| compound | space group | system | theory | theoretical band gap [eV] | measured |
|---|---|---|---|---|---|
| hcp Ag | P6₃/mmc | (101̄1) surface plane, 8.8 Å thick film | HSE06 | 0.00 | bulk Ag (Fm-3m): band gap 0 eV (a metal, no gap) |
| Cr1 Ga3 Ti4 | I4/mmm | (100) surface plane, 8.5 Å thick film | r2SCAN | 0.00 | - |
| Rh1 Sr1 Zn1 | Pnma | (110) surface plane, 7.7 Å thick film | r2SCAN | 0.00 | - |
| MgY2Au | P4/mmm | (110) surface, 5.2 Å film | HSE06 | 0.00 | - |